Benchmark for H4CuBO4Cl (P4/n)

### Lattice constant a
| source | value | notes |
|---|---|---|
| r²SCAN | 6.131 Å | calculated |
| lab | 6.19 Å | bandylite, single crystal, Weissenberg X-ray diffraction |
| lab | 6.14 Å | bandylite |
| lab | 6.171 Å | diffraction |